DFT results

According to DFT-PBEsol, Ag1 Al1 Mg1 Se3 in Cm (-3% uniaxial deformation along [010]) has a V/N of 24.6 Å3/atom. According to DFT-PBEsol, As3 Ga4 In1 P2 in Imm2 has a V/N of 22.7 Å3/atom. At the DFT-r2SCAN level, ScGaBr6 in Fm-3m shows a V/N of 34.7 Å3/atom. At the DFT-r2SCAN level, Pb5 Se6 Zn1 in C2/m (+2% uniaxial deformation along [001]) shows a V/N of 28.4 Å3/atom. At the DFT-PBEsol level, Co1 Ta1 Ti1 in Fmmm ((010) plane strained biaxially by +4.5%) shows a V/N of 15.2 Å3/atom. According to DFT-PBEsol, Cu12 Mg3 W1 in P4/mmm has a V/N of 12.7 Å3/atom. When Ba2 O7 P2 (Pnma) is measured, the volume is 16.33 Å³/atom (298 K, diffraction). According to DFT-r2SCAN, Ba2 O7 P2 in C2/m has a V/N of 16.6 Å3/atom. At the DFT-PBEsol level, C5 Mo1 Si3 W1 in R3m shows a V/N of 11.3 Å3/atom. According to DFT-PBEsol, Hg2 S1 Te1 in P1 (+2.4% uniaxial deformation along [100]) has a V/N of 27.1 Å3/atom. According to DFT-HSE06, Pd2 Y1 Zn3 in P6/mmm has a V/N of 17.3 Å3/atom. As measured, unstrained VO2 (P42/mnm) has a volume of 9.77 Å³/atom (diffraction). At the MACE-MPA-0 (machine-learned potential) level, rutile VO2 in P42/mnm (-1.5% uniaxial strain along [110]) shows a V/N of 10.3 Å3/atom. At the MACE-MPA-0+D3(BJ) (machine-learned potential) level, O12 U1 Y6 in R-3 shows a V/N of 14.2 Å3/atom. At the DFT-r2SCAN level, Cu5 Ni2 in R-3m shows a V/N of 11.2 Å3/atom. According to DFT-PBEsol, Ag10 Al1 Cd1 in C2/m ((010) plane strained biaxially by -1.5%) has a V/N of 16.5 Å3/atom. At the DFT-PBEsol level, AgGe2P3 in Cc shows a V/N of 20.7 Å3/atom. At the r2SCAN+rVV10 level, Ba2 Mo2 N1 O5 in P4/mmm shows a V/N of 13.1 Å3/atom. According to DFT-PBEsol, Bi2 Hf6 Sn1 in P-62m has a V/N of 22.3 Å3/atom. According to mBEEF, Ag1 Au1 Pd2 Sn4 in P-3m1 has a V/N of 20.9 Å3/atom. Experimentally, C10H12O8 (P-1) at ambient pressure has a volume of 9.75 Å³/atom (110 K, diffraction). According to rVV10, C10H12O8 in P-1 (at 1.5 GPa) has a V/N of 8.7 Å3/atom. According to SCAN, AlCo3 in Pm-3m (+1.5% biaxial strain in the (001) plane) has a V/N of 11.6 Å3/atom. At the DFT-r2SCAN level, Co8 Ta2 Ti1 W1 in P-4m2 (pressurized to 4 GPa) shows a V/N of 12.4 Å3/atom. According to MACE-MPA-0 (machine-learned potential), Eu1 I3 in P63/m (remark: doubtful: it relaxed to a cell whose proportions differ from the given one's by over 8%) has a V/N of 39.6 Å3/atom. At the BEEF-vdW level, Cd2 O4 Pt1 in Cmmm shows a V/N of 15.0 Å3/atom. Measurements on ZrTe (P63/mmc) find a volume of 22.49 Å³/atom (diffraction). According to PET-OMat-S (machine-learned potential), NiAs-type ZrTe in P63/mmc has a V/N of 24.1 Å3/atom.